Calculated properties

## orthorhombic TiTaO4 (Pnc2)
DFT-PBEsol results
heat of formation: -2.91 eV per atom

## Mo4STe7, sheet
DFT-PBE results
unit-cell parameter a: 3.422 angstrom
b lattice parameter: 6.260 angstrom
mean nearest-neighbor separation: 2.682 angstrom
z_max − z_min of the atomic positions: 11.59 angstrom

## HfTiSnSiO8 (I-4m2), at 12 GPa
DFT (r2SCAN) results
hole effective mass (harmonic mean over directions): 1.425 m₀

## epsilon-InSe (P-6m2), +2% biaxial strain parallel to (0001)
PET-OMAD-S+D3(BJ) (machine-learned potential) results
remark: without LO-TO splitting
highest Γ-point phonon frequency: 220 cm^-1
experiment: unstrained InSe (P-6m2): highest zone-centre phonon 226 cm⁻¹ (Raman scattering)

## tetragonal NbSiP (P4/nmm)
PET-OMat-S (machine-learned potential) results
remark: without LO-TO splitting
highest Γ-point phonon frequency: 440 cm^-1

## ZrNbRu2Si2 (Pm), at 6 GPa
DFT (r2SCAN) results
unit-cell parameter a: 6.503 angstrom
b lattice parameter: 3.717 angstrom
c-axis lattice parameter: 11.10 angstrom
density ρ: 8.218 g/cm3
mean nearest-neighbor separation: 2.518 angstrom
shortest Nb–X distance (X in the first shell): 2.640 angstrom

## Er12V2In3 (I4/mmm)
DFT-PBE results
V/N: 27.3 Å³/atom

## cubic ZrO2 (Fm-3m)
DFT (LDA) results
remark: doubtful: it includes the strain energy of another functional's geometry
relative energy vs. the P21/c polymorph: 30.55 meV/atom